Simulation summary

hexagonal Br₂KPTi in P6̄m2 by GGA-PBEsol => elastic constant C33 79.31 GPa, elastic constant C44 20.78 GPa, Poisson's ratio (Hill average) 0.404
trigonal Cd₅S₆Zn in P3m1, -0.5% (0001) biaxial strain by GGA-PBEsol => lattice constant a 4.038 Å, lattice constant c 20.08 Å, density 4.800 g/cm³, mean distance to the nearest neighbour 2.465 Å, shortest distance from S to its first shell of neighbours 2.321 Å, longest distance from S to its first shell of neighbours 2.522 Å
SiGe in P3m1 by GFN1-xTB (tight binding) => lowest optical phonon at the zone centre (negative if imaginary) 56.81 cm⁻¹
trigonal HfN₃Zr₂ in P3̄m1, (0001) in-plane biaxial strain of +2%, no out-of-plane cell relaxation by SevenNet-0 (machine-learned potential) => energy relative to the unstrained cell 16.95 meV/atom, mean in-plane stress, positive in tension 10.78 GPa
alpha-quartz O₂Si, +2.4% (0001) biaxial strain by GGA-PBE => mean electron effective mass 0.51 electron masses [measured: O2Si (amorphous): electron mass 0.5 m_e (film, tunnelling effective mass, thermally grown thin oxide, Fowler-Nordheim tunnelling)]
tetragonal N₂Sr₂Zn in I4/mmm by HSE => computed smallest direct gap 1.711 eV
tetragonal HfO₆Sr₂Ti in I4/m, +3% (110) biaxial strain by MACE-MPA-0 (machine-learned potential) => energy relative to the unstrained cell 23.58 meV/atom, mean in-plane stress, positive in tension 9.126 GPa
Ba3ZrHf2O9 in P4/mmm, -1.5% uniaxial strain along [001] by LDA => energy relative to the unstrained cell 3.658 meV/atom, uniaxial stress, positive in tension -5.449 GPa
B2 AlRu in Pm3̄m, +2.4% (001) biaxial strain by GGA-PBE => volume 14.0 Å³ per atom [measured: unstrained AlRu (Pm-3m): volume 13.39 Å³/atom (diffraction)]
orthorhombic Bi₂BrClO₄Sr₂ in Amm2 by GGA-PBEsol => hole mass (harmonic mean over directions) 2.829 m_e
tetragonal O₆RuSr₂Zr in P4/mmm by GGA-PBEsol (remark: not the ground state) => spin polarisation near the Fermi level 11.09 %
monoclinic HfN₃W₂ in P2/m, at the lattice parameters of HfNb₂N₃ by GGA-PBE => density of states within about 0.4 eV of the Fermi level 0.519 states/eV per atom
orthorhombic Au₃Cu₃Sn₂ in Amm2, ε_[010] = -3%, uniaxial by PET-OMat-S (machine-learned potential) => volume 17.4 Å³ per atom
Ga4PAsSb2 in Pm, +2.4% uniaxial strain along [100] by GGA-PBEsol => volume 25.2 Å³ per atom
tetragonal Hg₅S₂Se₃ in I4̄m2 by r²SCAN (remark: doubtful: it includes the strain energy of another functional's geometry) => formation energy -0.21 eV per atom
tetragonal CoMnNi₆ in P4/mmm, +1.6% (001) biaxial strain by LDA => computed band gap 0.00 eV
monoclinic Li₄Mn₃Nb₃O₁₆Te₂ in Cm, ε_[010] = +2.4%, uniaxial by r²SCAN (remark: not the ground state) => mean electron effective mass 2.33 electron masses
orthorhombic Ga₄Ta₃Zr₃ in Amm2, -1.6% (001) biaxial strain by GGA-PBE => density of states within about 0.2 eV of the Fermi level 0.703 states/eV per atom, energy relative to the unstrained cell 8.665 meV/atom, mean in-plane stress, positive in tension -4.749 GPa
cubic CrLi₃S₄ in P4̄3m by BLYP => bulk modulus 11 GPa
hexagonal BaSi₂ in P6/mmm by PBE+D3(BJ) => computed band gap 0.00 eV [measured: BaSi2 (orthorhombic BaSi2 type, Pnma): band gap 1.3 eV (300 K, indirect)]
rhombohedral Sb₂Se₃ by PBE+D3(BJ) => lowest optical phonon at the zone centre (negative if imaginary) 54.66 cm⁻¹
Zn2NCl in P3m1, +2% biaxial strain in the (0001) plane by PBE+D3(BJ) => lattice constant a 3.513 Å, lattice constant c 6.398 Å, density 4.377 g/cm³, mean distance to the nearest neighbour 2.068 Å, shortest distance from N to its first shell of neighbours 1.885 Å, longest distance from N to its first shell of neighbours 2.043 Å
orthorhombic AlNbO₄ in Pnc2, (100) in-plane biaxial strain of -2.25%, no out-of-plane cell relaxation by MACE-MPA-0 (machine-learned potential) (remark: without LO-TO splitting) => highest zone-center phonon frequency 880 cm⁻¹
ReSTe in R3m, at 6 GPa by GGA-PBEsol => density of states within about 0.2 eV of the Fermi level 0.664 states/eV per atom, mean Fermi velocity 3.707 10⁵ m/s
MgCd2ZnO4 in P3m1 by r2SCAN+D3(BJ) => hole mass (harmonic mean over directions) 0.586 m_e
trigonal AlInN₂ in P3m1 by GGA-PBE (remark: doubtful) => static dielectric constant 11.3
rhombohedral BaO₆SrTi₂ in R3m, -1.6% (0001) biaxial strain by GGA-PBE => energy relative to the unstrained cell 6.986 meV/atom, mean in-plane stress, positive in tension -5.293 GPa
CoPt2NiSi4 in Pm, +1.5% biaxial strain in the (001) plane by GGA-PBE => volume 13.9 Å³ per atom
rhombohedral Pb₄Se₇Sn₃ in R3̄m, R3̄m ordering, 29% unlike pairs by LDA => energy relative to the R-3m order with 43% unlike pairs -0.518 meV/atom
tetragonal As₄Cd₃Mg₃ in P4̄2m by LDA (remark: doubtful: it includes the strain energy of another functional's geometry) => formation energy -0.16 eV per atom
CoSi2 in I4/mmm by GGA-PBE => volume 12.1 Å³ per atom [measured: CoSi2 (Fm-3m): volume 12.87 Å³/atom (diffraction)]
rhombohedral La₂Zn₁₇ in R3̄m, ε_[11̄00] = +2.25%, uniaxial by LDA => density of states within about 0.4 eV of the Fermi level 0.265 states/eV per atom